DFT (PBEsol) run on KO3Cl, (010) film, about 8 Å thick, with Se for the outermost O finished: electron affinity = 3.4 eV
DFT (PBEsol) run on monoclinic titanium platinum silicide (TiPtSi2) [Pm, monoclinic], neutral Pt-site vacancy (next to 4 Pt and 6 Si), relative to the pure elements, supercell of 32 atoms finished: defect formation energy = 2.2 eV
DFT (PBEsol) run on WC-type NbN finished: volume per atom = 11 Å³/atom; vs experiment: volume = 10.44 Å³/atom (diffraction)
r2SCAN+rVV10 run on C15 HfV2, Y dopant on a Hf site, 1 out of 8 finished: electronic DOS in a window of about ±0.4 eV centered on the Fermi energy = 1.668 states/eV per atom
DFT (PBEsol) run on rhombohedral hafnium titanium cobalt antimonide (HfTiCo2Sb2) [R3m, rhombohedral], (11-20) facet, 4.2 Å thick film finished: mean nearest-neighbor separation = 2.326 angstrom, slab thickness between the outermost nuclei = 2.568 angstrom, minimum interatomic distance = 2.112 angstrom
r2SCAN meta-GGA run on CdMg4S5 [Cm] finished: calculated width of the largest electronic gap close to EF = 2.860 eV, calculated energy gap between occupied and unoccupied states = 2.860 eV
PBE+D3(BJ) run on triclinic Sn3Se2S4 [P-1, triclinic], ultrathin sheet, 2-layer stack finished: cleavage energy Ecl = 0.3 J/m^2
DFT (PBEsol) run on Mg2SnSiN4 [I-4], (100) surface, 11.8 Å film (remark: doubtful: it includes the strain energy of another functional's geometry) finished: specific surface energy = 2.9 J/m^2
DFT (PBE) run on Sb, (0001) thin film, with a thickness of about 11 Å (remark: doubtful) finished: electronic DOS in a window of about ±0.2 eV centered on the Fermi energy = 0.061 states/eV per atom
r2SCAN meta-GGA run on antifluorite Li2S [Fm-3m] finished: calculated energy gap = 3.9 eV
DFT (PBEsol) run on CuAlTe2 [R-3m] finished: a = 3.955 angstrom, c-axis lattice parameter = 19.25 angstrom, D_calc = 6.605 g/cm3, mean nearest-neighbor separation = 2.776 angstrom, minimum interatomic distance = 2.762 angstrom; vs experiment: CuAlTe2 (chalcopyrite, I-42d): density = 5.5 g/cm³
PET-OMat-S (machine-learned potential) run on trigonal Pt3Se4Te2 [P3m1, trigonal], I dopant on a Te site (site 1 of 2), 1 out of 8 (remark: doubtful: it includes the strain energy of another functional's geometry) finished: substitution energy = 0.7 eV
PET-OMAD-S (machine-learned potential) run on tetragonal intermetallic RhAuPb4 [I422, tetragonal], (100) facet, 14.2 Å thick film finished: specific surface energy = 0.5 J/m^2
DFT (PBE) run on orthorhombic SiO2 [Pna21, orthorhombic] (remark: doubtful: it includes the strain energy of another functional's geometry) finished: E_f = -2.8 eV/atom; vs experiment: SiO2 (amorphous): formation enthalpy = -903.49 kJ/mol (298.15 K)
DFT-LDA run on Li2AgGe [Fm-3m], (110) surface, 4.4 Å film finished: WF = 3.1 eV
DFT (PBE) run on monoclinic ZrTiGe2Si2 [C2, monoclinic], (100) facet, 4.4 Å thick film finished: WF = 4.1 eV
r2SCAN meta-GGA run on cubic strontium silicide (SrSi2) [P4132, cubic], Ba dopant on a Sr site, doped with 12.5% barium finished: a = 6.569 angstrom, average nearest-neighbor distance at the 8-coordinate dopant site = 3.339 angstrom, relative change in mean atomic volume = 1.378 %
r2SCAN+rVV10 run on monoclinic SnHf2GeO8 [P2, monoclinic] (remark: doubtful: it includes the strain energy of another functional's geometry) finished: alloy formation enthalpy from the P2 parent compounds SnGe3O8 and SnHf3O8 = 17.05 meV/atom
HSE06@PBE run on anatase HfO2 [I41/amd, tetragonal], (110) facet, 7.1 Å thick film finished: calculated minimum direct band gap = 5.012 eV; vs experiment: bulk HfO2 (phase not stated): smallest direct gap = 5.9 eV
MACE-MPA-0 (machine-learned potential) run on orthorhombic intermetallic WMo2 [Fmmm, orthorhombic], (010) facet, 11.1 Å thick film finished: specific surface energy = 2.9 J/m^2
DFT (PBEsol) run on rhombohedral intermetallic CoPd [R-3m, rhombohedral], (11-20) facet, 5.3 Å thick film finished: specific surface energy = 2.1 J/m^2
HSE06@PBE run on MgCd4STe4 [Cm], neutral Te vacancy (site 2 of 4), 30-atom cell finished: calculated width of the largest electronic gap close to EF = 1.972 eV, calculated energy gap between occupied and unoccupied states = 1.972 eV
DFT-LDA run on orthorhombic platinum nickel silicide (PtNiSi2) [Pmc21, orthorhombic], (010) facet, 11.5 Å thick film finished: mean nearest-neighbor separation = 2.291 angstrom, slab thickness between the outermost nuclei = 10.15 angstrom, minimum interatomic distance = 2.239 angstrom
DFT (PBEsol) run on intermetallic CoNiAl2, (110) thin film, t ≈ 10 Å, outermost Al atoms replaced with In finished: WF = 4.0 eV
PBE+D3(BJ) run on trigonal HfZrSSe3 [P3m1, trigonal], neutral Hf-site vacancy, relative to the pure elements, supercell of 24 atoms finished: defect formation energy = 7.2 eV
DFT (PBEsol) run on molybdenum phosphide (MoP), (10-10) thin film, with a thickness of about 14 Å finished: WF = 4.8 eV
r2SCAN meta-GGA run on monoclinic niobium vanadium oxide (NbVO5) [Cm, monoclinic], Hf dopant on a Nb site, 1 out of 4 finished: net spin magnetisation per cell = 1 Bohr magnetons, largest local magnetic moment (spin contribution) = 0.743 Bohr magnetons
DFT (PBE) run on A15 Cr3Si, Ga dopant on a Si site, doped with 25% gallium finished: electronic DOS in a window of about ±0.4 eV centered on the Fermi energy = 0.704 states/eV per atom
DFT-LDA run on trigonal ScGe2SbS5 [P3m1, trigonal] (remark: doubtful) finished: electron effective mass = 0.70 m_0
GLLB-SC run on trigonal beryllium zinc oxide (BeZnO2) [P3m1, trigonal] finished: calculated minimum direct band gap = 4.163 eV
DFT (PBE) run on GaAl2 [C2/m], (001) surface, 18.8 Å film finished: WF = 4.1 eV
DFT (PBEsol) run on tetragonal titanium nitride (TiN) [I4/mmm, tetragonal], neutral N self-interstitial, 32-atom supercell at -1% (001) epitaxial strain finished: electronic DOS in a window of about ±0.4 eV centered on the Fermi energy = 0.368 states/eV per atom